crystal	space group	functional	spin magnetisation [T]	measured
CoPt6Cu	#225	r2SCAN + SOC	0.32	CoPt6Cu (alloy, Pm-3m): saturation moment per atom 0.35 μB (5 K, SQUID magnetization at 5 T)